As measured, unstrained NiSi (Pnma) has a volume of 12.15 Å³/atom (diffraction). With GGA-PBE, we obtain for epsilon-FeSi-type NiSi (+3% uniaxial strain along [110]) an average volume per atom of 11.6 Å3/atom.
Experimentally, LiC (Immm) has a volume of 11.99 Å³/atom (diffraction). With GGA-PBE, we obtain for LiC (Immm) an average volume per atom of 11.9 Å3/atom.
Calculations on Pt2GeSi (Pmc21) with GGA-PBEsol yield an average volume per atom of 15.6 Å3/atom.
In experiments on Zn2V2O7 (C2/m) at ambient pressure, the volume is 12.71 Å³/atom (diffraction). With GGA-PBE, we obtain for beta-Zn2V2O7 (C2/m) (at 1.5 GPa) an average volume per atom of 12.6 Å3/atom.
When unstrained BaTiO3 (R3m) is measured, the volume is 12.83 Å³/atom (diffraction). Calculations on rhombohedral BaTiO3 (+1.5% biaxial strain in the (0001) plane) with MACE-MPA-0 (machine-learned potential) yield an average volume per atom of 13.8 Å3/atom.
With GGA-PBE, we obtain for Co4GeSi (P-6m2, hexagonal) an average volume per atom of 11.1 Å3/atom.
Calculations on zincblende AlP (+0.8% biaxial strain in the (110) plane) with MACE-MPA-0 (machine-learned potential) yield an average volume per atom of 20.9 Å3/atom.
With r²SCAN, we obtain for CaPbC2O6 (R-3) an average volume per atom of 13.4 Å3/atom.
Calculations on Co3Ge2Se2 (R-3m, rhombohedral) (-1.2% uniaxial strain along [0001]) with GGA-PBEsol yield an average volume per atom of 14.2 Å3/atom.
Calculations on TiHfO4 (Pmma, orthorhombic) with GGA-PBE yield an average volume per atom of 27.4 Å3/atom.
Calculations on Al3P2As (Imm2, orthorhombic) (+1.6% biaxial strain in the (001) plane) with GGA-PBE yield an average volume per atom of 22.1 Å3/atom.
When HfO2 (P21/c) is measured, the volume is 11.53 Å³/atom (diffraction). With GGA-PBEsol, we obtain for t-HfO2 an average volume per atom of 10.8 Å3/atom.
With GGA-PBEsol, we obtain for TaI4 (P4/mcc, tetragonal) an average volume per atom of 44.0 Å3/atom.
With GGA-PBEsol, we obtain for Zn2SnGeO6 (R3, rhombohedral) an average volume per atom of 10.4 Å3/atom.
When Te (P3121) is measured, the volume is 33.94 Å³/atom (diffraction). With LDA, we obtain for trigonal Te (P3121, trigonal) an average volume per atom of 31.1 Å3/atom.
Calculations on PdCo2IrGe2 (P-6m2, hexagonal) with GGA-PBE yield an average volume per atom of 13.7 Å3/atom.